Computed values

HSE predicts that BaPbAl4O8 (space group Imm2) has a calculated direct gap Eg^dir of 5.72 eV, a mass per unit volume of 4.89 g cm⁻³ and a signed distance to the hull of all other phases (positive above) of 11 meV/atom. r2SCAN+rVV10 gives SiOF2 (space group Cmcm, no. 63) a net magnetic moment μ of 0.00 μB/atom. HSE predicts that NaLi2Sb (space group Imm2, no. 44) has a calculated band-gap energy of 1.18 eV. G0W0@r2SCAN (with r2SCAN's spin-orbit coupling added) gives PbTeO3 (space group P21/m, no. 11) a calculated spin-orbit-corrected G0W0 minimum direct gap of 3.92 eV and a calculated minimum direct gap minus fundamental gap from G0W0 with spin-orbit coupling of 0.31 eV. r2SCAN+rVV10 predicts that K2NiF4-type Rb2MgF4 has a net magnetic moment μ of 0.00 μB/atom. r²SCAN predicts that ScRhP (space group P-62m, no. 189) has a net magnetic moment μ of 0.00 μB/atom. r2SCAN+U gives ilmenite-type MnGeO3 (space group R-3) a maximum on-site magnetic moment of 4.16 μ_B, a saturation magnetization of 0.00 T and an E(lowest non-FM order) − E(FM) of -41 meV per magnetic atom. Measurements on MnGeO3 (R-3) find an ordered moment of 4.6 μB (for Mn, 4.2 K, time-of-flight neutron powder diffraction). r2SCAN, from the optical spectrum gives Hf2Al3 (space group Fdd2, no. 43) a ħω_p (Drude) of 3.43 eV.